DFT results

Measurements on BaGe5 (Imma) find a volume of 23.24 Å³/atom (293 K, diffraction). Within r2SCAN meta-GGA, BaGe5 in Imma is found to have a volume of 23.8 Å3/atom.
KSi<sub>3</sub>As<sub>3</sub> in Pbam, no. 55 was studied in r2SCAN meta-GGA, where its volume equals 25.6 Å3/atom.
Ta<sub>2</sub>NbTe<sub>6</sub> (tantalum niobium telluride) in C2/m, no. 12 was studied in vdW-DF3-opt2, where its volume equals 26.2 Å3/atom.
Bi<sub>16</sub>Sc<sub>15</sub>ZrS<sub>48</sub> (bismuth scandium zirconium sulfide) in R3, no. 146 was studied in r2SCAN meta-GGA, where its volume equals 24.0 Å3/atom.
In the lab, Cu2MgSiS4 (Pmn21) shows a volume of 18.83 Å³/atom (293 K, diffraction). Within HSE06+D3, Cu<sub>2</sub>MgSiS<sub>4</sub> in Pmn2<sub>1</sub>, no. 31 is found to have a volume of 18.2 Å3/atom.
Within r2SCAN meta-GGA, ZnSiAsP in I2<sub>1</sub>2<sub>1</sub>2<sub>1</sub>, no. 24 is found to have a volume of 20.1 Å3/atom.
Within r2SCAN meta-GGA, ordered YSe<sub>0.5</sub>S<sub>0.5</sub> in R3m, no. 160 is found to have a volume of 22.9 Å3/atom.
Sr<sub>7</sub>Cu<sub>8</sub>PdO<sub>16</sub> (strontium copper palladium oxide) in C2/m, no. 12 was studied in r²SCAN+U, where its volume equals 13.0 Å3/atom.
Within HSEsol, BaBi<sub>2</sub>O<sub>4</sub> (barium bismuth oxide) in C2/m, no. 12 is found to have a volume of 21.0 Å3/atom.
Experiment gives MgAl2S4 (Pnma) a volume of 19.10 Å³/atom (diffraction). magnesium thioaluminate (MgAl<sub>2</sub>S<sub>4</sub>) in R-3m, no. 166 was studied in HSE06+D3, where its volume equals 19.7 Å3/atom.
Within HSE06 hybrid DFT, Sr<sub>2</sub>Ga<sub>6</sub>O<sub>11</sub> (strontium gallium oxide) in Pnnm, no. 58 is found to have a volume of 12.9 Å3/atom.
TiNbN<sub>2</sub> (titanium niobium nitride) in Pmmn, no. 59 was studied in r2SCAN meta-GGA, where its volume equals 10.1 Å3/atom.
As measured, Ca3CoMnO6 (R-3c) has a volume of 11.58 Å³/atom (diffraction). Within r²SCAN+U+rVV10, Ca<sub>3</sub>CoMnO<sub>6</sub> (calcium cobalt manganese oxide) in C2/c, no. 15 is found to have a volume of 11.4 Å3/atom.
Al<sub>2</sub>TeO<sub>6</sub> in P4<sub>2</sub>/mnm, no. 136 was studied in r²SCAN+U+rVV10, where its volume equals 9.6 Å3/atom.
Ca2NbO4 in Pbam was studied in r²SCAN+rVV10, where its volume equals 12.7 Å3/atom.
Within r2SCAN meta-GGA, Hf18BC12O5 in Cm (no spin) is found to have a volume of 12.4 Å3/atom.
Experiment gives LuTe (Fm-3m) a volume of 26.48 Å³/atom (diffraction). NaCl-type lutetium monotelluride was studied in GGA-PBEsol, where its volume equals 26.3 Å3/atom.
Ca<sub>16</sub>PtSi<sub>7</sub>O<sub>32</sub> in P1, no. 1 was studied in r2SCAN meta-GGA, where its volume equals 13.9 Å3/atom.
Within r2SCAN meta-GGA, Fe53Rh in R32 is found to have a volume of 12.2 Å3/atom.
La<sub>6</sub>Ir<sub>3</sub>Ga intermetallic in P2<sub>1</sub>/m, no. 11 was studied in r2SCAN meta-GGA, where its volume equals 30.0 Å3/atom.
Within r2SCAN meta-GGA, Co<sub>3</sub>Al<sub>2</sub>B<sub>2</sub> (cobalt aluminum boride) in Cmmm, no. 65 is found to have a volume of 9.6 Å3/atom.
Within r²SCAN+rVV10, Cd<sub>2</sub>ZnTe<sub>3</sub> (cadmium zinc telluride) in Cc, no. 9 is found to have a volume of 32.3 Å3/atom.
Within r²SCAN+rVV10, BiPt<sub>2</sub>Te<sub>3</sub> (bismuth platinum telluride) in P-3m1, no. 164 is found to have a volume of 25.4 Å3/atom.
Within r²SCAN+rVV10, TlAsTe<sub>2</sub> in R3m, no. 160 is found to have a volume of 30.4 Å3/atom.